Simulation summary

Within PET-OMAD-S (machine-learned potential), Ga2PCl (space group R-3m) is found to have a formation enthalpy of -0.32 eV/atom.
Al1 In2 P1 Sb2 (space group I-4m2) (at the lattice parameters of In2AlAsSb2) was studied in SCAN, where its computed bandgap equals 0.31 eV.
Ge1 Ni6 Pd2 Si3 (space group Pm) was studied in PBEsol (remark: doubtful: the average over energy may be far from the value at the Fermi level itself, and can even change the other way), where its near-Fermi-level density of states (DOS, window half-width ≈ 0.4 eV) equals 0.374 states/eV per atom.
C1 N3 Ta1 W3 (space group Cm) was studied in PET-OMAD-S (machine-learned potential), where its bulk elastic modulus equals 278 GPa.
Within PBE, O6 Pb2 Sn1 Ti1 (space group Fm-3m) (uniaxial [110] strain of +2%, laterally clamped) is found to have an effective mass of electrons of 0.31 mₑ.
Within LDA, Ag2In2PF (space group P4mm) (at 10 GPa) is found to have an a-axis length of 3.936 angstrom, a lattice constant c of 6.349 angstrom, a mass density of 8.363 g/cm^3, a nearest-neighbor distance averaged over all atoms of 2.415 angstrom and a ⟨dNN⟩ (In site, 12-fold coordination) of 2.823 angstrom.
HfNiSi (space group F-43m) was studied in r2SCAN, where its effective mass of electrons equals 0.66 mₑ.
Hf2 S1 Se1 Te2 (space group P3m1) was studied in PBE (remark: doubtful), where its near-Fermi-level density of states (DOS, window half-width ≈ 0.2 eV) equals 0.346 states/eV per atom.
Within PBE, Br1 N2 P1 Ta2 (space group Pc) is found to have a mean atomic volume of 20.3 Å3/atom.
A sheet of Hf2ZrS6 was studied in GLLB-SC, where its computed bandgap equals 2.27 eV.
Within PBE, Nb1 O5 Ta1 (space group Cm) (+4.5% [100]/[010] shear strain) is found to have a strain energy of 2.126 meV atom⁻¹ and a tangential stress of 1.053 GPa.
Within GFN1-xTB (tight binding), zinc-blende gallium nitride (space group F-43m) (uniaxial strain ε = +2.4% along [001]) is found to have a mean atomic volume of 13.0 Å3/atom. When unstrained GaN (P63mc) is measured, the volume is 11.52 Å³/atom (diffraction).
Within rev-vdW-DF2, CdSnSe2 (space group P4mm) is found to have a mean atomic volume of 27.2 Å3/atom.
In4PbTe3 (space group I4/mcm) was studied in PBEsol, where its formation enthalpy equals -0.21 eV/atom.
C2 Nb1 Si1 (space group P-4m2) was studied in PBE, where its bulk elastic modulus equals 187 GPa.
Al1 B3 N4 (space group Imm2) was studied in GFN1-xTB (tight binding) (remark: doubtful: it relaxed to a cell whose proportions differ from the given one's by over 8%), where its effective mass of electrons equals 1.22 mₑ.